Calculated properties

Q: What does r2SCAN meta-GGA give for MgIrZn2 [I4/mmm]?
A: The volume is 14.3 Å³/atom.

Task: estimate the r2SCAN meta-GGA result for ScTiNi5Pd [P4/mmm].
Answer: volume 12.5 Å³/atom

Task: estimate the PET-MAD-S 1.6 (machine-learned potential) result for Sc2HfTiIr3 [Cm].
Answer: volume 18.3 Å³/atom

Q: What does r2SCAN meta-GGA give for HfNiAl [P-62m]?
A: The volume is 15.4 Å³/atom.

Q: What does PET-OMAD-S (machine-learned potential) give for LuLi5 [C2/m]?
A: The volume is 21.4 Å³/atom.

When HfO2 (P21/c) is measured, the volume is 11.53 Å³/atom (diffraction).
Q: What does WC give for HfO2 [P4_2/nmc]?
A: The volume is 10.9 Å³/atom.

Task: estimate the Stillinger-Weber (force field) result for Cd3S2Te [P63mc].
Answer: volume 27.6 Å³/atom

Experimentally, NaSr4B3N6 (Im-3m) has a volume of 15.48 Å³/atom (diffraction).
Q: What does PET-OMAD-S (machine-learned potential) give for NaSr4B3N6 [Im-3m]?
A: The volume is 15.0 Å³/atom.

Measurements on AgAlS2 (I-42d) find a volume of 20.80 Å³/atom (diffraction).
Task: estimate the optB86b-vdW result for chalcopyrite AgAlS2 [I-42d].
Answer: volume 21.1 Å³/atom

Measurements on Mg2GeO4 (Fd-3m) find a volume of 10.01 Å³/atom (diffraction).
Q: What does r2SCAN meta-GGA give for Mg2GeO4 [Pbam] (remark: doubtful: this method may have relaxed the cell to another structure than the given one)?
A: The volume is 9.5 Å³/atom.

Task: estimate the DFT-LDA result for Sn2PtSe6 [R-3] (remark: doubtful: it relaxed to a cell whose proportions differ from the given one's by over 8%).
Answer: volume 22.9 Å³/atom

Task: estimate the PET-MAD-S 1.6 (machine-learned potential) result for La4PtSeS2 [Imma].
Answer: volume 26.9 Å³/atom

Q: What does r²SCAN+D4 give for Ca3Zn2Si4 [C2/m]?
A: The volume is 20.7 Å³/atom.

Q: What does DFT (PBEsol) give for VNi5 [C2/m]?
A: The volume is 10.6 Å³/atom.

Q: What does r²SCAN+D4 give for MgZn2Te3 [I-4m2]?
A: The volume is 29.9 Å³/atom.

Task: estimate the HSE06 hybrid DFT result for lapieite (CuNiSbS3).
Answer: volume 19.6 Å³/atom

Task: estimate the r2SCAN meta-GGA result for Nb4Pt [C2/m].
Answer: volume 17.2 Å³/atom

In experiments on Zr3O (R-3c), the volume is 17.83 Å³/atom (diffraction).
Q: What does vdW-DF3-opt1 give for Zr3O [P-31c]?
A: The volume is 17.6 Å³/atom.

Task: estimate the r2SCAN meta-GGA result for D022 WNi3.
Answer: volume 11.6 Å³/atom

Task: estimate the OFR2 result for CdGaAsSe [R3m].
Answer: volume 25.0 Å³/atom

Task: estimate the DFT (PBEsol) result for CaAgBi [Cmc21].
Answer: volume 25.6 Å³/atom

Experiment gives NbCoB2 (Pnma) a volume of 9.72 Å³/atom (diffraction).
Q: What does DFT (PBEsol) give for NbCoB2 [Pnma]?
A: The volume is 9.4 Å³/atom.

As measured, MoTe2 (P63/mmc) has a volume of 24.96 Å³/atom (diffraction).
Q: What does r²SCAN+rVV10 give for MoTe2 [P-6m2]?
A: The volume is 26.1 Å³/atom.

Q: What does PET-OMat-S (machine-learned potential) give for Ta2Mo3 [R-3m]?
A: The volume is 16.7 Å³/atom.